Formula	Symmetry	Method	G [GPa]	Young's modulus of elasticity [GPa]	Poisson ratio	Density [g/cm3]	Bulk modulus B [GPa]	A^U	experimental value
Sc4MgAg2Zn	R-3m	r2SCAN	33.6	87.8	0.31	4.97	75.8	1.1	-
NiTiTeO6	P-31c	r2SCAN+U	71.7	185	0.29	5.56	142	0.40	-
LaAu9Bi2	R-3m	r2SCAN	20.3	57.5	0.41	15.1	112	0.56	-
KFe$_3$Se$_2$O$_{14}$H$_6$	R$\bar{3}$m, no. 166	r2SCAN+U	38.3	92.9	0.21	3.54	48.7	0.67	-
InZn$_2$SiAs$_4$	I$\bar{4}$2m, no. 121	r2SCAN	23.3	62.8	0.35	5.13	67.7	0.72	-
Cr$_4$Co$_3$LaO$_{12}$	Im$\bar{3}$, no. 204	r2SCAN+U	107	276	0.29	5.99	221	0.22	-
SnRh$_2$LaP	P4/nmm, no. 129	r2SCAN	50.0	134	0.34	8.67	142	0.97	-
Ho$_2$O$_2$CN$_2$	P$\bar{3}$m1, no. 164	r2SCAN	28.7	80.5	0.40	7.00	137	5.9	-
Ni$_4$MoTi$_5$	P4/mmm, no. 123	r2SCAN	47.7	131	0.37	6.82	167	0.08	-
NiVLaP$_2$	I$\bar{4}$m2, no. 119	r2SCAN	53.3	137	0.29	5.93	105	0.60	-
Cs$_2$MnSO$_4$F$_3$	P2$_1$/c, no. 14	r2SCAN+U	12.4	32.7	0.31	3.94	29.1	0.38	-
Gd3AuO6	P-1	r2SCAN	61.8	162	0.31	9.01	141	0.69	-
MoTiCa$_2$O$_6$	P$\bar{1}$, no. 2	r2SCAN+U	96.3	246	0.28	4.58	185	0.23	-
InScLa$_6$	P4/mmm, no. 123	r2SCAN	18.7	46.9	0.25	6.10	31.3	0.30	-
OsPS	P21/c	r2SCAN	145	353	0.21	9.23	206	0.38	density = 9.24 g/cm³ (arsenopyrite type, 298 K, X-ray density)
Sn$_2$Se$_2$S	Immm, no. 71	r2SCAN+rVV10	22.1	55.1	0.25	5.56	34.7	1.6	-
InAgPdY	F$\bar{4}$3m, no. 216	r2SCAN	24.3	67.3	0.39	8.62	98.1	0.24	-
CdLiBO$_3$	P$\bar{1}$, no. 2	r2SCAN	34.9	92.5	0.32	4.50	80.2	1.7	density = 4.5 g/cm³ (α, triclinic)
La$_2$Ge$_2$Bi	Cmmm, no. 65	r2SCAN+rVV10	20.5	55.6	0.36	7.78	64.4	5.0	-
Pd$_7$Ca$_3$P$_2$	Cmmm, no. 65	r2SCAN	33.5	90.9	0.36	7.15	105	0.30	-
Y$_2$SrO$_4$	Pnma, no. 62	r2SCAN	68.5	173	0.26	5.35	118	0.19	shear modulus = 64 GPa (polycrystal, 99% dense, ultrasonic pulse-echo), Young's modulus = 162 GPa (polycrystal, 298 K, 98.8% dense, ultrasonic pulse-echo), density = 5.28 g/cm³ (ceramic, 298 K, bulk density of sintered sample, 98.8% dense)
C$_6$H$_9$F$_6$NdO$_9$	P$\bar{1}$, no. 2	r2SCAN+rVV10	9.7	25.4	0.31	2.53	22.2	2.5	-
InBa$_3$P$_3$	Pnma, no. 62	r2SCAN+rVV10	21.7	54.4	0.26	4.71	36.8	0.16	-
AgTaO(SeO3)2	Cmcm	r2SCAN+rVV10	39.5	94.9	0.20	6.15	47.1	2.5	-
Sn$_2$Zn$_2$KCs$_3$	Pm, no. 6	r2SCAN	5.4	14.3	0.32	3.99	13.1	2.6	-
Pd$_2$CoSc$_3$	P4/mmm, no. 123	r2SCAN	49.4	129	0.31	6.57	113	0.04	-
GaZr$_3$C$_2$	P6$_3$/mmc, no. 194	r2SCAN	112	271	0.21	6.46	154	0.07	-
Ni8Pt	I4/mmm	r2SCAN	104	270	0.30	11	224	0.62	-
Zn3BeTe4	I-42m	r2SCAN+rVV10	28.7	73.1	0.28	5.59	54.4	0.59	-
Hg$_3$MgTe$_4$	Pmn2$_1$, no. 31	r2SCAN+rVV10	12.5	34.1	0.36	6.86	41.4	0.35	-
Y$_2$La$_4$Ca	R$\bar{3}$m, no. 166	r2SCAN	17.9	43.4	0.21	4.88	25.3	1.3	-
MgCu4Al8	I4/mmm	r2SCAN	57.7	147	0.27	4.28	107	0.08	-